tetragonal AgLiB2O4 (space group I-4, tetragonal) by r2SCAN+rVV10 -> V/N 8.4 Å³/atom
rhombohedral Ni2MgSm4B6 (space group R-3m, rhombohedral) by r2SCAN -> V/N 15.2 Å³/atom
tetragonal Fe4TlS4 (space group I4/mmm, tetragonal) by r2SCAN+rVV10 -> E_form -0.45 eV atom⁻¹
LaPtSn (space group P63/mmc) by PBE -> V/N 25.0 Å³/atom [experiment: LaPtSn (Pnma): volume = 23.63 Å³/atom (diffraction)]